crystal	symmetry	system	functional	bulk modulus [GPa]	experiment
δ-WN	P-6m2	-	PBE	379	bulk modulus = 383 GPa
tetragonal NiAg3	No. 123	-	PET-OMat-S (machine-learned potential)	105	-
cubic Pt3Ge	No. 221	in the unit cell of Pt3Sn	PET-OMAD-S (machine-learned potential)	151	-
rhombohedral lithium scandium tetrafluoride (LiScF4)	No. 166	-	PBE	64	-